potassium copper sulfide (KCu3S2) (No. 12); HSE03; theoretical smallest direct gap 1.452 eV; vs expt.: band gap = 1.46 eV (powder, UV-vis absorption)